Computed values

| compound | symmetry | case | method | mean atomic volume [Å³/atom] | measured |
|---|---|---|---|---|---|
| NbKS₃ | Amm2, no. 38 | - | DFT (LDA) | 22.1 | - |
| rutile VO₂ | P4₂/mnm, no. 136 | - | mBEEF | 9.8 | volume = 9.77 Å³/atom (diffraction) |
| Pt2ZnB | Imma | - | DFT (r2SCAN) | 14.2 | - |
| ScZr4Cu | P4/mmm | - | MS0 | 21.4 | - |
| hexagonal VB₂ | - | -1.5% uniaxial strain along [0001] | DFT (PBEsol) | 7.6 | unstrained VB2 (P6/mmm): volume = 7.93 Å³/atom (295 K, diffraction) |
| ReB2-type RuB2 | P63/mmc | +1% uniaxial strain along [0001] | r2SCAN+SOC | 8.9 | unstrained RuB2 (Pmmn): volume = 8.97 Å³/atom (diffraction) |
| SnNi₄SiO₈ | F-43m, no. 216 | at 2 GPa | LDA+U | 9.5 | - |
| BiSn₄In₄Sb₃ | P-43m, no. 215 | - | DFT (PBEsol) | 31.6 | - |